At the optB88-vdW level, AgYNF [P3m1] (remark: doubtful) shows an electronic DOS in a window of about ±0.2 eV centered on the Fermi energy of 0.266 states/eV per atom and a Fermi velocity averaged over the Fermi surface of 2.651 10⁵ m/s.
According to DFT-PBE, ScLuF6 [P2/m] has a cell volume per atom of 13.4 A^3/atom.
At the vdW-DF-C09 level, L12 TaIr3 [Pm-3m] (+0.75% biaxial strain in the (001) plane) shows a cell volume per atom of 14.9 A^3/atom. As measured, unstrained TaIr3 (Pm-3m) has a volume of 14.70 Å³/atom (diffraction).
At the DFT-PBE level, LiNiO2 [P4/mmm] (+0.75% biaxial strain in the (110) plane) shows a lattice constant a of 2.898 Å, a unit-cell parameter c of 3.865 Å, a crystal density of 4.994 g/cc, an average distance from each atom to its closest neighbor of 1.933 Å, a shortest center-to-vertex distance in the Li coordination polyhedron of 1.933 Å and a distance from lithium to the furthest atom in its first coordination sphere of 2.063 Å. In the lab, unstrained LiNiO2 (R-3m) shows a density of 4.78 g/cm³.
At the rVV10 level, a two-dimensional crystal of HfSeO (both in-plane lattice constants changed by +1%) shows a computed smallest direct gap of 1.836 eV.
At the DFT-PBEsol level, ZrTi2N3 [C2/c] shows an electronic DOS in a window of about ±0.4 eV centered on the Fermi energy of 0.420 states/eV per atom and a relative energy E_rel (reference: Immm ordering) of 0.312 meV atom⁻¹.
According to DFT-PBEsol, orthorhombic Ca2Si [Pnma] (-2% uniaxial strain along [010]) has a cell volume per atom of 26.5 A^3/atom.
At the DFT-PBEsol level, Cd3Se2Te [P3m1] (+3% biaxial strain in the (0001) plane, other dimensions held) shows a lowest zone-center optical phonon frequency (negative if imaginary) of 30.16 1/cm.